{"compound": "CdO", "space_group": "Fm-3m", "system": "-0.8% biaxial strain in the (001) plane", "method": "WC", "density of electronic states g(E) within roughly 0.2 eV on either side of the Fermi level [states/eV per atom]": 0.206, "mean Fermi speed [10⁵ m/s]": 2.276}
{"compound": "Lu₂S₃", "space_group": "R3̄m, #166", "system": "+2% (0001) biaxial strain, out-of-plane dimension fixed", "method": "r2SCAN+D3(BJ)", "electron band mass [m_0]": 0.63}
{"compound": "C20H28Br2O4", "space_group": "P21/c", "system": "at 2 GPa", "measured": "C20H28Br2O4 (P21/c) at ambient pressure: volume 9.72 Å³/atom (100 K, diffraction)", "method": "HSE06+D3", "V/N [Å³ per atom]": 8.4}
{"compound": "HfZr₂TaSe₈", "space_group": "P2/m, #10", "system": "uniaxial [100] strain of +2.4%", "method": "rev-vdW-DF2", "calculated energy band gap [eV]": 0.00}
{"compound": "ZrRhPdCo", "space_group": "Pmmm, #47", "method": "PBEsol", "net spin moment [μB per atom]": 0.36}
{"compound": "Au₂Al₃Zn", "space_group": "Pn3̄m, #224", "method": "optPBE-vdW", "V/N [Å³ per atom]": 18.9}
{"compound": "HfTi4Te10", "space_group": "P-3m1", "method": "r2SCAN+rVV10", "density of electronic states g(E) within roughly 0.4 eV on either side of the Fermi level [states/eV per atom]": 0.446}
{"compound": "Hg3ZnS2Se2", "space_group": "P3m1", "method": "PBEsol", "lowest zone-centre optic mode frequency (negative when imaginary) [1/cm]": 19.28}
{"compound": "S₂As₂O₉", "space_group": "P2₁/c, #14", "system": "at 0.5 GPa", "method": "optB88-vdW", "directional harmonic mean hole mass ⟨1/mh*⟩⁻¹ [m_0]": 2.708}
{"compound": "RuCoIr₆", "space_group": "P4/mmm, #123", "system": "at 10 GPa", "method": "r²SCAN", "lattice parameter along the a axis [Å]": 3.769, "c lattice constant [Å]": 7.539, "crystallographic density Dx [g/cc]": 20.37, "nearest-neighbor distance averaged over all atoms [Å]": 2.656, "distance from cobalt to the closest atom in its first coordination shell [Å]": 2.653, "largest Co–ligand distance in the first coordination shell [Å]": 2.665}
{"compound": "Ti₂ZrMoSe₈", "space_group": "C2/m, #12", "system": "biaxial ε∥ = -1.5%, (100) plane", "method": "PBEsol+DMFT", "largest long-lived d-shell local moment in the paramagnetic state [μ_B]": 0.973, "largest unscreened (instantaneous) d-shell local moment [μ_B]": 2.018}
{"compound": "Hf₄Ru₅In", "space_group": "P4/mmm, #123", "method": "HSE06", "lowest zone-centre optic mode frequency (negative when imaginary) [1/cm]": 53.72}
{"compound": "CsRbAgAs", "space_group": "P2₁/m, #11", "method": "MACE-MPA-0 (machine-learned potential)", "modulus of rigidity (Hill average) [GPa]": 6.97, "polycrystalline Young's modulus (Hill) [GPa]": 18.13, "Poisson's ratio νH in the Hill approximation": 0.301, "longitudinal sound velocity vl (polycrystalline) [km s⁻¹]": 2.301, "shear sound speed (polycrystalline) [km s⁻¹]": 1.229, "Debye temperature from elastic constants [K]": 123.7}
{"compound": "MnFe₈Pt₃", "space_group": "Pmmm, #47", "method": "PBEsol", "remark": "not the ground state", "crystallographic density Dx [g/cc]": 12.13, "nearest-neighbor distance averaged over all atoms [Å]": 2.569, "lattice parameter along the a axis [Å]": 3.625, "lattice parameter b [Å]": 3.731, "c lattice constant [Å]": 11.00, "average distance from the Pt site to its 14 nearest neighbors [Å]": 2.745}
{"compound": "Ag₃Pd₂Sn", "space_group": "C2, #5", "system": "at 10 GPa", "method": "TM", "density of electronic states g(E) within roughly 0.2 eV on either side of the Fermi level [states/eV per atom]": 0.330}
{"compound": "Rb₂SeCl₆", "space_group": "Fm3̄m, #225", "method": "HSE06", "enthalpy of formation [eV atom⁻¹]": -1.14}